Calculated properties

CaY₂Se₄ (space group P2/m, No. 10), Bi atom occupying a Se lattice site (4-fold site), 1 in 16 by DFT (LDA) -> total magnetic moment per cell 0.901 Bohr magnetons, maximum spin magnetic moment on a single atom 0.257 Bohr magnetons
Fe₄Al₃, (001)-oriented slab, about 10 Å thick ({100} on the underlying cubic axes), with Ga for the outermost Al by DFT (LDA) -> magnetization M 1.08 Bohr magnetons per atom
ScNi₅Ga₇ (space group Imm2, No. 44) by DFT-PBEsol -> Voigt–Reuss–Hill shear modulus 70.29 GPa, E_VRH 181.2 GPa, ν_VRH 0.289
BaZrO₃ (barium zirconate) (space group Imma, No. 74), Bi atom occupying a Zr lattice site, 1 in 8 by BLYP -> calculated maximum gap around the Fermi energy 1.446 eV, calculated energy separation between the highest filled and lowest empty states 0.000 eV; vs measured: undoped BaZrO3 (Pm-3m): band gap = 4.97 eV (powder, 295 K, diffuse reflectance)
fluorite-type nickel disilicide, Be atom occupying a Ni lattice site, 1 in 8 by DFT-PBEsol -> ΔE_sub 2.11 eV
SrNi₂Ge (space group P6₃/mmc, No. 194), Pd atom occupying a Ni lattice site, 1 in 16 by DFT (r2SCAN) -> N(E) within ~0.4 eV of E_F 0.569 states/eV per atom
NiMoO4 (space group Cmcm) by HISS -> magnetization M 0.33 Bohr magnetons per atom
Al₃B₃P₄As₂ (space group Cm, No. 8), In atom occupying an Al lattice site (site 1 of 3), 1 in 6 by PET-OMat-S (machine-learned potential) -> ΔE_sub 1.31 eV
ScAgCuIn (space group F4̄3m, No. 216), (110) facet, 9.2 Å film by hybrid DFT (HSE06) (remark: doubtful: it includes the strain energy of another functional's geometry) -> surface energy σ 1.25 J/m^2
YZnAsO (space group R-3m), (11-20) surface, 9.8 Å film by hybrid DFT (HSE06) -> calculated VBM–CBM gap 1.68 eV; vs measured: bulk YZnAsO (P4/nmm): band gap = 1.9 eV (optical)
Cd₄Hg₂Se₃Te₃ (space group P3m1, No. 156), Au atom occupying a Hg lattice site (next to 1 Se and 3 Te), 1 in 6 by DFT-PBEsol -> ΔE_sub 0.65 eV
Hf₂CrMn₃ (space group R3̄m, No. 166), neutral missing Cr atom, 24-atom cell, from the pure elements by DFT-PBEsol -> formation energy 3.00 eV
CaPtSn (space group P6̄2m, No. 189), (101̄0) facet, 6.4 Å film by DFT (r2SCAN) -> mean nearest-neighbor separation 2.786 angstrom, geometric slab thickness excluding atomic radii 4.967 angstrom, minimum nearest-neighbour distance 2.670 angstrom
Ca2WO5 (space group C2), (001) surface, 21.5 Å film by hybrid DFT (HSE06) -> ionisation energy 6.28 eV
PtIn₅ (space group I4/mcm, No. 140) by BEEF-vdW -> calculated VBM–CBM gap 0.00 eV
Hf4ZrC5 (space group I4/m), (110) surface, 15.5 Å film by r2SCAN+SOC -> work function Φ 3.82 eV
Sc₂CuGa₂ (space group C2/m, No. 12) by DFT-PBEsol -> cell volume per atom 17.4 Å^3/atom
Mg₂PdZn₅ (space group I4/mmm, No. 139), Mn atom occupying a Mg lattice site, 1 in 8 by HSEsol -> N(E) within ~0.4 eV of E_F 0.266 states/eV per atom, spin polarisation in the vicinity of the Fermi level -5.51 %, maximum spin magnetic moment on a single atom 4.249 Bohr magnetons
VPd, (001)-oriented slab, about 12 Å thick, with Ag for the outermost Pd by vdW-DF-cx -> work function Φ 4.18 eV
BaCu2Si (space group C2/m) by SevenNet-l3i5 (machine-learned potential) -> bulk modulus K 59 GPa
Fe₅Pt₃Pd₂ (space group P4/mmm, No. 123) by MGGAC -> N(E) within ~0.2 eV of E_F 0.576 states/eV per atom, spin polarisation in the vicinity of the Fermi level -55.60 %, maximum spin magnetic moment on a single atom 3.229 Bohr magnetons
Ag₆P₂TeS₇ (space group Pm, No. 6) by DFT (r2SCAN) -> m_e* 0.25 m_e
Na₂BeGeCl₆ (space group R3, No. 146) by MACE-MPA-0 (machine-learned potential) -> elastic stiffness c44 4.42 GPa, highest Gamma-point phonon wavenumber of the calculated cell 693.0 cm⁻¹, ν_VRH 0.332, longitudinal sound speed in the polycrystalline material 3.205 km s⁻¹, polycrystalline shear wave velocity 1.607 km s⁻¹, θ_D from the mean sound velocity 178.8 K
Sr₂Ca₂SiGe (space group Imma, No. 74) by DFT (r2SCAN) -> average distance from Si to its 5 nearest neighbors 3.055 angstrom